At the DFT-LDA level, orthorhombic Al₆P₂As₃Sb in Pmm2 (remark: doubtful: it includes the strain energy of another functional's geometry) shows an enthalpy of formation of -0.47 eV per atom.

According to AM05, tetragonal PtSi in P4/nmm has an enthalpy of formation of -0.67 eV per atom. In the lab, PtSi (Pnma) shows a formation enthalpy of -120 kJ/mol (298.15 K).

According to DFT-LDA, orthorhombic GaAl₂Mo₃Sb₃ in Fmm2 (remark: doubtful: it includes the strain energy of another functional's geometry) has an enthalpy of formation of -0.15 eV per atom.

At the DFT (PBEsol) level, trigonal TiHf₂GeC₄ in P3m1 shows an enthalpy of formation of -0.02 eV per atom.

At the PET-OMat-S (machine-learned potential) level, monoclinic In₄N₂PAs in Cm shows an enthalpy of formation of 0.10 eV per atom.

According to DFT (r2SCAN), KIBr2 in P63/mmc has an enthalpy of formation of -1.17 eV per atom.

According to RPA@r²SCAN, tetragonal CuMgO₂ in P4/mmm has an enthalpy of formation of -1.53 eV per atom.

At the DFT (r2SCAN) level, monoclinic Pb₅STe₄ in C2/m shows an enthalpy of formation of -0.53 eV per atom.